First-principles data

- SnGe₄S₂Te₃ (Cm), O-on-S substitution (3-fold site), substitution level 1/6: HSE06 (remark: doubtful: the cells may differ in a second way, such as a distortion that only some of them made, so their differences needn't come from the stated change) energy of substitution -1.59 eV
- intermetallic Ni₄Cu₃ (I4/mmm): PBEsol volume per atom 10.7 A^3/atom
- MnFe4PtNi2 (Cm), (010) surface, 4.1 Å film: PET-OMat-S (machine-learned potential) γ_surf 2.11 J/m2
- hafnium molybdenum silicide (Hf₂Mo₃Si) (P6₃/mmc), neutral Mo vacancy, relative to the pure elements, supercell of 36 atoms: r2SCAN energy of formation 2.85 eV
- intermetallic ZrAg₂In (Fm-3m), neutral In vacancy, relative to the pure elements, supercell of 32 atoms: PET-OMat-S (machine-learned potential) energy of formation 1.56 eV
- intermetallic CuAl₄ (R-3m): EAM (force field) isotropic shear modulus μ (Hill approximation) 41.20 GPa, Young's modulus (Voigt–Reuss–Hill average) 109.8 GPa, C11 164.3 GPa, C12 82.06 GPa, C13 70.75 GPa, C33 211.9 GPa
- scandium zinc silicide (Sc₆Zn₅Si) (Cmmm): r2SCAN a-axis length 4.689 Å, lattice constant b 14.12 Å, lattice constant c 6.614 Å
- Ni₂AgIO₆ (R3): PBEsol a-axis length 5.288 Å, lattice constant c 13.53 Å
- SrAuP (Immm), (100) surface, 4.3 Å film: r2SCAN+SOC (remark: doubtful: it includes the strain energy of another functional's geometry) γ_surf 0.87 J/m2
- CaZnSi (P63/mmc), (11-20) surface, 4.2 Å film: PBEsol workfunction 3.29 eV
- intermetallic V₇W₆ (R-3m), (10-11) surface, 12.6 Å slab: HSE06 calculated E_gap 0.00 eV
- intermetallic Co₃Cu₅ (R-3m): PBEsol net magnetization 0.59 μB per atom
- La5Pd2Au (I4/mcm), neutral Pd-on-Au antisite, 32-atom cell: r2SCAN average DOS within approximately ±0.4 eV of the Fermi level 1.060 states/eV per atom
- Y2Ir3PtSi4 (C222), Sn substituting for Si (site 3 of 3), 1 in 12: TM (remark: doubtful: it includes the strain energy of another functional's geometry) energy of substitution 1.46 eV
- cesium rubidium copper antimonide (CsRb₄CuSb₂) (R-3m): revM06 (remark: doubtful: it includes the strain energy of another functional's geometry) enthalpy of mixing ΔH_mix from the R-3m end members Cs₅CuSb₂ and Rb₅CuSb₂ -11.21 meV per atom
- VCrRuGa (F-43m): SCAN+rVV10 (remark: doubtful: it includes the strain energy of another functional's geometry) E_f -0.39 eV/atom
- InAlP2 (I-42d): GW (G0W0@r2SCAN) calculated E_gap 2.28 eV; vs measured: In0.5Al0.5P (zincblende random alloy, F-43m): smallest direct gap = 2.6 eV (film, low-temperature optical absorption)
- Sr3PbO4 (Pm-3m): WC B_0 98 GPa
- intermetallic HfNbMnCo (F-43m), (110) surface, 4.3 Å slab: PBEsol net magnetization 0.27 μB per atom
- SnTiNb₂S₄Se₄ (C2/m): r2SCAN (remark: doubtful: it includes the strain energy of another functional's geometry) enthalpy of mixing ΔH_mix from the P-3m1 end members NbSnS₂Se₂ and NbTiS₂Se₂ 23.31 meV per atom
- CuRuBr6 (C2/m), sheet, 1 layer: mBEEF net magnetization 0.38 μB per atom
- NaClF₂ (R-3m), (10-10) surface, 7.5 Å slab: PBEsol electron affinity 4.66 eV
- La2Zn3GaGe4 (P-4m2), neutral La vacancy, 30-atom cell, from the pure elements: WC (remark: doubtful: it includes the strain energy of another functional's geometry) energy of formation 3.29 eV
- Zr5Ru4Ni (P4/mmm): HSE06 (remark: doubtful: it includes the strain energy of another functional's geometry) E_f -0.75 eV/atom